DFT results

ordered SnS1.25Te0.75 (space group P3m1) was studied in PBEsol+D3(BJ), where its N(E) within ~0.4 eV of EF equals 0.283 states/eV per atom.
TiMn2Pt (space group P4/mmm) (spins parallel) was studied in PBEsol, where its net magnetic moment μ equals 1.0 μB/atom.
CoAu5In2Bi2 (space group P3m1) (at 0.5 GPa) was studied in PET-OMat-S (machine-learned potential), where its average volume per atom equals 22 Å3/atom.
In the lab, K2 O9 Ti4 (C2/m) at ambient pressure shows a band gap of 3.54 eV (optical absorption edge). K2 O9 Ti4 (space group C2/m) (at 12 gigapascals) was studied in HSE06, where its calculated direct gap Eg,dir equals 5.072 eV.
Cu1 Si2 V5 (space group P-4m2) was studied in PET-OMat-S (machine-learned potential), where its average volume per atom equals 13 Å3/atom.
Co1 Sc6 Se2 (space group P-62m) was studied in SevenNet-0 (machine-learned potential), where its enthalpy of formation equals -0.8 eV atom⁻¹.
SmB5C (space group P4mm) (+0.5% biaxial strain in the (001) plane) was studied in SevenNet-l3i5 (machine-learned potential), where its average volume per atom equals 10 Å3/atom.
ordered Hf0.5Zr0.5SnS4 (space group P2/m) (applied [100]–[010] shear of +2.25%) was studied in rev-vdW-DF2, where its E(ε) − E(0) equals 1.348 meV atom⁻¹ and its shearing stress equals 0.837 GPa.